{"compound": "tantalum tungsten nitride TaWN2", "space_group": "Pmm2, No. 25", "method": "WC", "V/N [Å^3/atom]": 10.4}
{"compound": "ZrTaCN", "space_group": "P3m1", "method": "GGA-PBE", "V/N [Å^3/atom]": 11.7}
{"compound": "yttrium tantalum oxide YTaO4", "space_group": "C2/m, No. 12", "method": "SevenNet-0 (machine-learned potential)", "V/N [Å^3/atom]": 15.6, "lab value": "YTaO4 (P2/c): volume = 12.22 Å³/atom (diffraction)"}
{"compound": "fcc Al", "method": "MACE-MPA-0 (machine-learned potential)", "V/N [Å^3/atom]": 16.5, "lab value": "volume = 16.60 Å³/atom (diffraction)"}
{"compound": "3R-MoS2", "method": "r²SCAN+D3(BJ)-ATM", "V/N [Å^3/atom]": 18.1, "lab value": "volume = 17.68 Å³/atom (diffraction)"}
{"compound": "rock-salt BaTe", "method": "GGA-PBE", "V/N [Å^3/atom]": 44.5, "lab value": "volume = 42.62 Å³/atom (diffraction)"}
{"compound": "RuNiGeSi", "space_group": "Pm", "method": "r²SCAN", "V/N [Å^3/atom]": 13.4}
{"compound": "La3Pt2", "space_group": "R-3", "method": "GGA-PBEsol", "V/N [Å^3/atom]": 26.7}
{"compound": "BaSrO20", "space_group": "P422", "method": "PBE+D3(BJ)", "V/N [Å^3/atom]": 13.6}
{"compound": "cesium indium fluoride CsInF3", "space_group": "Fm-3m, No. 225", "method": "PET-MAD-S 1.6 (machine-learned potential)", "V/N [Å^3/atom]": 20.7}
{"compound": "CaGa2 intermetallic", "space_group": "P6_3/mmc, No. 194", "method": "PET-OMat-S (machine-learned potential)", "V/N [Å^3/atom]": 21.6}
{"compound": "ordered RuGe0.5Si0.5", "space_group": "P2_1, No. 4", "method": "r²SCAN", "V/N [Å^3/atom]": 13.7}
{"compound": "hafnium titanium nitride Hf2TiN3", "space_group": "Immm, No. 71", "method": "GGA-PBEsol", "V/N [Å^3/atom]": 10.7}
{"compound": "AgAu intermetallic", "space_group": "P4/mmm, No. 123", "method": "GGA-PBEsol", "V/N [Å^3/atom]": 16.8}
{"compound": "Ca2ZnSn intermetallic", "space_group": "Amm2, No. 38", "method": "GGA-PBE", "V/N [Å^3/atom]": 28.7}
{"compound": "hafnium titanium nitride HfTi5N6", "space_group": "C2/m, No. 12", "method": "MACE-MPA-0 (machine-learned potential)", "V/N [Å^3/atom]": 10.0}
{"compound": "Al3YPN3", "space_group": "Cm, No. 8", "method": "GGA-PBEsol", "V/N [Å^3/atom]": 14.0}
{"compound": "MgGeCS", "space_group": "Pmm2, No. 25", "method": "GGA-PBEsol", "V/N [Å^3/atom]": 16.7}
{"compound": "ordered Sc0.25In0.5Al0.25N", "space_group": "Cmmm, No. 65", "method": "PET-OMat-S (machine-learned potential)", "V/N [Å^3/atom]": 11.7}
{"compound": "ordered W0.5Mo0.5Se2", "space_group": "Pmma, No. 51", "method": "PET-OMAD-S+D3(BJ) (machine-learned potential)", "V/N [Å^3/atom]": 18.7}
{"compound": "ordered AlAs0.75Sb0.25", "space_group": "Cm, No. 8", "method": "GGA-PBE", "V/N [Å^3/atom]": 25.1}
{"compound": "barium manganese tin oxide Ba2MnSnO6", "space_group": "P-3m1, No. 164", "method": "AM05+U", "V/N [Å^3/atom]": 15.4}
{"compound": "Bi4Sb4S6Te3Se3", "space_group": "Pm", "method": "PBE+D3(BJ)", "V/N [Å^3/atom]": 27.2}
{"compound": "NiSbS", "space_group": "P2_13, No. 198", "method": "r²SCAN", "V/N [Å^3/atom]": 17.4, "lab value": "volume = 17.41 Å³/atom (diffraction)"}
{"compound": "Mg2SnSiN4", "space_group": "Pm", "method": "r²SCAN", "V/N [Å^3/atom]": 12.4}
{"compound": "InAlO3", "space_group": "C2/m", "method": "GGA-PBEsol", "V/N [Å^3/atom]": 11.8}
{"compound": "Cu7AgCd4 intermetallic", "space_group": "Amm2, No. 38", "method": "PBE+D4", "V/N [Å^3/atom]": 15.1}
{"compound": "niobium tungsten selenide NbWSe4", "space_group": "C2/m, No. 12", "method": "rev-vdW-DF2", "V/N [Å^3/atom]": 21.2}
{"compound": "ordered Ba0.5Sr0.5HfO3", "space_group": "P4/mmm, No. 123", "method": "MACE-MPA-0 (machine-learned potential)", "V/N [Å^3/atom]": 14.5}
{"compound": "zinc-blende Si0.5Ge0.5", "method": "GFN1-xTB (tight binding)", "V/N [Å^3/atom]": 23.1}
{"compound": "CoAu3", "space_group": "Pm-3m", "method": "SevenNet-0 (machine-learned potential)", "remark": "not the ground state", "V/N [Å^3/atom]": 16.6}
{"compound": "V2CSi", "space_group": "R-3m", "method": "PET-OMAD-S (machine-learned potential)", "V/N [Å^3/atom]": 11.2}